DFT results

When a (411)-oriented GaCu8 surface (I4/mmm) is calculated with r2SCAN meta-GGA, the surface energy σ is 1.60 J/m2.
When CoZr3 (Cmcm) is calculated with r2SCAN meta-GGA, the maximum local moment m_max is 0.86 Bohr magnetons, the volume magnetization μ0M is 0.00 T, the spin polarization ratio at the Fermi energy (absolute value) is 0.00 % and the E(lowest non-FM order) − E(FM) is -14 meV per magnetic atom.
When CuIn3P2S2 (P-4m2) is calculated with r2SCAN meta-GGA, the enthalpy of formation is -0.49 eV per atom.
We ran r2SCAN meta-GGA on the (11-28) surface of Sr2ZnGeSi2 (P63/mmc) and found that its work function Φ is 3.35 eV.
When Be2BaN2 (I4/mcm) is calculated with AFQMC on cohesion (with the RPA's size correction), the E_coh (AFQMC) is 4.872 eV per atom and the correlation fraction of the cohesive energy (E_coh^corr/E_coh) is 36 %.
We ran r2SCAN meta-GGA on the (01-18) surface of Ti4CN3 (R-3m) and found that its surface energy σ is 1.57 J/m2.
When NbNa2H6 (P-62m) is calculated with r2SCAN meta-GGA, the cell volume per atom is 9.4 Å^3/atom.
We ran G0W0@r2SCAN, before the exciton on monoclinic Y2O3 (C2/m) and found that its calculated fundamental gap from G0W0 without electron–hole interaction is 6.25 eV.
When a (110)-oriented InKSe2 surface (I4/mcm) is calculated with r2SCAN meta-GGA, the ionization potential is 3.78 eV.
When NbCa6O8 (Fm-3m) is calculated with HSE06 hybrid DFT, the calculated band gap is 1.30 eV.
We ran the RPA on formation and cohesion (on r2SCAN's orbitals) on BaS3 (P-42_1m) and found that its formation energy E_f at the RPA level is -1.31 eV per atom and its cohesive energy in the random-phase approximation is 3.81 eV per atom.
When Bi2SrO6 (P-31m) is calculated with r2SCAN, quasi-harmonic to first order, the r2SCAN-calculated average linear thermal expansivity at T = 300 K is 7.1 ppm/K, the average linear thermal expansion coefficient from 300 to 1000 K calculated with r2SCAN is 8.2 ppm/K, the r2SCAN-calculated mean Grüneisen constant at 300 K is 0.74, the thermal pressure coefficient αK_T at 300 K calculated with r²SCAN is 1.52 MPa/K, the axial thermal expansivity along a at T = 300 K from r²SCAN is 5.0 ppm/K and the r2SCAN b-axis CTE at 300 K is 5.0 ppm/K.
We ran r2SCAN meta-GGA on Zr2Y3N4 (P-3m1) and found that its bulk modulus B is 150 GPa.
When ZrNi4Cu3O12 (Im-3) is calculated with r2SCAN meta-GGA, the cell volume per atom is 9.1 Å^3/atom.
When Ni15Fe4Si (P4/mmm) is calculated with r2SCAN meta-GGA, the enthalpy of formation is -0.18 eV per atom.
We ran HSE06 hybrid DFT on Sn7Ti3O20 (Cmmm) and found that its calculated direct band gap is 3.70 eV.
We ran HSE06 hybrid DFT on SnPbCa2Te4 (I-4m2) and found that its enthalpy of formation is -1.09 eV per atom.
When a (001)-oriented alpha-CsSb surface (P2_12_12_1) is calculated with r2SCAN meta-GGA, the surface energy σ is 0.15 J/m2.
We ran r2SCAN meta-GGA on Mn6Co5Ga (Pmmm) and found that its maximum local moment m_max is 3.37 Bohr magnetons, its volume magnetization μ0M is 1.48 T, its spin polarization ratio at the Fermi energy (absolute value) is 22 % and its E(lowest non-FM order) − E(FM) is -121 meV per magnetic atom.
When ScCrB2O6 (R-3) is calculated with HSE06 hybrid DFT, the cell volume per atom is 9.3 Å^3/atom.
We ran r2SCAN meta-GGA on PdMnAs (P-62m) and found that its enthalpy of formation is -0.43 eV per atom.
When the (10-12) surface of ω-Zr (P6/mmm) is calculated with r2SCAN meta-GGA, the surface energy σ is 1.94 J/m2. In the lab, Zr (α (hcp), P63/mmc) shows a mean surface energy of 1.9 J/m².
When a (103)-oriented MoVHf surface (Imma) is calculated with r2SCAN meta-GGA, the work function Φ is 3.81 eV.
We ran r2SCAN+U on CoCu2O4 (Fd-3m) and found that its maximum local moment m_max is 2.29 Bohr magnetons, its volume magnetization μ0M is 0.16 T, its spin polarization ratio at the Fermi energy (absolute value) is 13 % and its E(lowest non-FM order) − E(FM) is -108 meV per magnetic atom.
We ran HSE06 hybrid DFT on double perovskite MoCaSr2O6 and found that its calculated direct band gap is 3.82 eV. Measurements on MoCaSr2O6 (P21/c) find an optical gap of 2.7 eV (at room temperature, from the onset of optical absorption).
We ran r2SCAN meta-GGA on TiCd2O4 (P4_322) and found that its enthalpy of formation is -2.15 eV per atom.
When Al2ZnGeN4 (I-42m) is calculated with r2SCAN meta-GGA, the cell volume per atom is 10.9 Å^3/atom.
We ran r2SCAN meta-GGA on the (210) surface of MoFeSi (Pnma) and found that its work function Φ is 4.77 eV.
We ran r2SCAN meta-GGA on monoclinic Sr2SiO4 and found that its cell volume per atom is 14.0 Å^3/atom.
When a (10-12)-oriented hexagonal MnSb surface is calculated with r2SCAN meta-GGA, the work function Φ is 4.38 eV.
When Al3FeY3Si2 (P-62m) is calculated with GGA-PBEsol, the net magnetic moment μ is 0.00 μB/atom.
We ran r2SCAN+U on Mg2V4O9 (C2/c) and found that its calculated band gap is 1.01 eV.